Computed values

ordered Mg0.5Zn0.5O (P4/mmm, No. 123), +2.4% biaxial (001) strain at constant perpendicular cell length
functional: MS2
calculated Eg: 1.37 eV
lab value: Mg0.5Zn0.5O (alloy): band gap 4.5 eV (film, metastable solid solution)

ordered Hf0.25Ti0.75N (Pm-3m, No. 221)
functional: revPBE
calculated Eg: 0.00 eV

oldhamite (calcium sulfide)
functional: HSE06@PBE
calculated Eg: 3.50 eV
lab value: band gap 4.41 eV

BaMg2As2 (C2/m, No. 12)
functional: HSE06@PBE
calculated Eg: 1.68 eV

cubic Na3SbSe4 (I-43m), +1.5% biaxial strain in the (001) plane, other dimensions held
functional: PBEsol
calculated Eg: 0.90 eV

Li2F (P-3m1, No. 164)
functional: AM05
calculated Eg: 0.00 eV

Be3ZnSe4 (P-43m, No. 215)
functional: r2SCAN
calculated Eg: 3.17 eV

zinc-blende BP (F-43m), at 10 GPa
functional: HSE06@PBE
calculated Eg: 1.90 eV
lab value: BP (F-43m) at ambient pressure: band gap 2.2 eV (powder, optical spectroscopy)

zinc-blende ZnSe (F-43m, No. 216)
functional: GW (G0W0 from PBE)
calculated Eg: 2.33 eV
lab value: band gap 2.71 eV (zincblende, 300 K)

matlockite-type SrFBr (P4/nmm)
functional: LDA
calculated Eg: 4.88 eV

RbAg3Br4 (Pm-3m, No. 221)
functional: HSE06@PBE
calculated Eg: 2.07 eV

Na4H3F (Pm-3m, No. 221)
functional: PBEsol
calculated Eg: 3.66 eV